cubic RbPbI3 (Pm-3m)
functional: PBE
remark: without LO-TO splitting
highest phonon wavenumber at q = 0 (without LO–TO splitting): 63 cm⁻¹

2H-Si, uniaxial ε_[0001] = +2.4%, ε$_⊥$ = 0
functional: r²SCAN
remark: without LO-TO splitting
highest phonon wavenumber at q = 0 (without LO–TO splitting): 506 cm⁻¹
measured: unstrained Si (4-layer polytype, P63/mmc): highest zone-centre phonon = 516 cm⁻¹ (powder, Raman at room temperature)

Cu2 Mg1 O4 Si1 (P$\bar{3}$m1, #164)
functional: rigid-ion Morse (force field)
remark: without LO-TO splitting
highest phonon wavenumber at q = 0 (without LO–TO splitting): 1089 cm⁻¹

Li4BaSe2I2 (P4/mmm)
functional: PBE+D3
remark: without LO-TO splitting
highest phonon wavenumber at q = 0 (without LO–TO splitting): 374 cm⁻¹

NaCl-type CsF, (001) plane strained biaxially by +1%
functional: MACE-MPA-0 (machine-learned potential)
remark: without LO-TO splitting
highest phonon wavenumber at q = 0 (without LO–TO splitting): 112 cm⁻¹
measured: CsF (Fm-3m): highest zone-centre phonon = 127 cm⁻¹ (film, far-infrared transmission)

Be2 Mg1 P2 (P$\bar{3}$m1, #164)
functional: revPBE
remark: without LO-TO splitting
highest phonon wavenumber at q = 0 (without LO–TO splitting): 511 cm⁻¹

As1 Ga1 (P6$_3$/mmc, #194), using the AlAs cell parameters
functional: GFN1-xTB (tight binding)
remark: doubtful: it relaxed to a cell whose proportions differ from the given one's by over 8%; without LO-TO splitting
highest phonon wavenumber at q = 0 (without LO–TO splitting): 189 cm⁻¹
measured: unstrained As1 Ga1 (F-43m): highest zone-centre phonon = 269 cm⁻¹ (far-infrared ellipsometry)

Co1 Fe1 Ni1 Pt1 (Pmmm, #47)
functional: EAM (force field)
remark: without LO-TO splitting
highest phonon wavenumber at q = 0 (without LO–TO splitting): 278 cm⁻¹

Mg1 Pb3 (Pm$\bar{3}$m, #221)
functional: MACE-MPA-0 (machine-learned potential)
remark: without LO-TO splitting
highest phonon wavenumber at q = 0 (without LO–TO splitting): 112 cm⁻¹

Ge1 O4 Si1 (Cmmm, #65)
functional: PBEsol
remark: without LO-TO splitting
highest phonon wavenumber at q = 0 (without LO–TO splitting): 871 cm⁻¹

trigonal Te (P3221), +3.6% uniaxial strain along [0001], other dimensions held
functional: rev-vdW-DF2
remark: without LO-TO splitting
highest phonon wavenumber at q = 0 (without LO–TO splitting): 116 cm⁻¹
measured: unstrained Te (trigonal, P3121): highest zone-centre phonon = 140 cm⁻¹ (300 K, Raman scattering)

Na1 Tl3 (Pm$\bar{3}$m, #221)
functional: MACE-MPA-0 (machine-learned potential)
remark: without LO-TO splitting
highest phonon wavenumber at q = 0 (without LO–TO splitting): 125 cm⁻¹